Simulation summary

* SrZnSeTe (R3m): PBEsol lattice constant a 4.222 Å, lattice constant c 20.65 Å, crystal density 5.619 g/cm^3, mean nearest-neighbour distance 2.865 Å
* hcp elemental magnesium, at a pressure of 3 GPa: revTPSS (remark: doubtful) density of states N(E) averaged over approximately E_F ± 0.2 eV 0.350 states/eV per atom
* Sc2CO (P-6m2, no. 187): PBE enthalpy of formation -1.79 eV/atom
* ordered In0.375Ga0.25Al0.375P (Cm, no. 8), +1.5% equibiaxial strain in (001), other strain components zero: PBE0@PBE computed direct band gap 2.735 eV
* 4H-metallic silver: PBEsol density of states N(E) averaged over approximately E_F ± 0.2 eV 0.273 states/eV per atom, average v_F 13.53 10⁵ m/s, G_VRH 34.36 GPa, modulus of elasticity (Hill average) 93.96 GPa, elastic stiffness coefficient c11 162.6 GPa, elastic stiffness coefficient c12 103.0 GPa [measured: Ag (Fm-3m): shear modulus 30.3 GPa (293 K, isotropic aggregate), Young's modulus 83 GPa (bulk reference value)]
* Sc5AlN6 (C2/m), +0.75% uniaxial strain along [100]: PBEsol (remark: doubtful: the gap is so narrow that the bands may be crossed or inverted) computed direct band gap 0.607 eV
* InGaO3 (P63/mmc, no. 194): PBE lattice constant a 3.369 Å, lattice constant c 12.22 Å, crystal density 6.429 g/cm^3, mean nearest-neighbour distance 2.017 Å, min. O–1NN distance 1.945 Å, first-shell O bond distance (max.) 2.218 Å [measured: a = 3.31, c = 12.039 Å (database record of J. Inorg. Nucl. Chem. 30)]
* In6AlSb2As5 (Cm, no. 8): PBEsol atomic volume 29.0 Å3/atom
* germanium disulphide (GeS2), 2D sheet: PBE+SOC effective mass of electrons 0.30 m_0
* AlFeP2S6, 2D sheet, uniaxial strain of -1.2% parallel to the shortest primitive vector: PBEsol IP 4.42 eV
* Co3Ag3Sn2 (Pmm2, no. 25): PET-OMat-S (machine-learned potential) atomic volume 16.3 Å3/atom
* BaPdNiAs2 (I-4m2, no. 119), +1% equibiaxial strain in (110), other strain components zero: PBEsol density of states N(E) averaged over approximately E_F ± 0.2 eV 0.705 states/eV per atom, strain energy 1.533 meV/atom, ⟨σ_∥⟩ (tension positive) 1.200 GPa
* Ga2AlP2As (P3m1, no. 156), at a pressure of 4 GPa: GW (G₀W₀@PBE) computed energy band gap 2.00 eV
* TiWO5 (I4mm, no. 107), in the HfWO5 lattice: PBE mean nearest-neighbour distance 1.904 Å, mean distance between the titanium site and the 5 closest atoms 1.986 Å
* rock-salt ScP (Fm-3m): PBEsol density of states N(E) averaged over approximately E_F ± 0.2 eV 0.132 states/eV per atom
* BaS (F-43m): GW (G₀W₀@PBE) computed energy band gap 4.04 eV [measured: BaS (NaCl type, Fm-3m): band gap 3.81 eV (single crystal, 2 K, indirect, X conduction band to Γ valence band)]